Computed values

crystal	space group	system	functional	result	lab value
scheelite-type ScVO4	-	under biaxial strain of +0.75% in the (001) plane	WC	calculated direct band gap 2.315 eV	unstrained ScVO4 (I41/amd): optical gap = 3.49 eV (77 K, lowest band of the luminescence excitation spectrum)
CaMgPd6	P4/mmm	-	PET-MAD-S 1.6 (machine-learned potential)	lowest zone-center optical phonon frequency (negative if imaginary) 85.79 cm^-1	-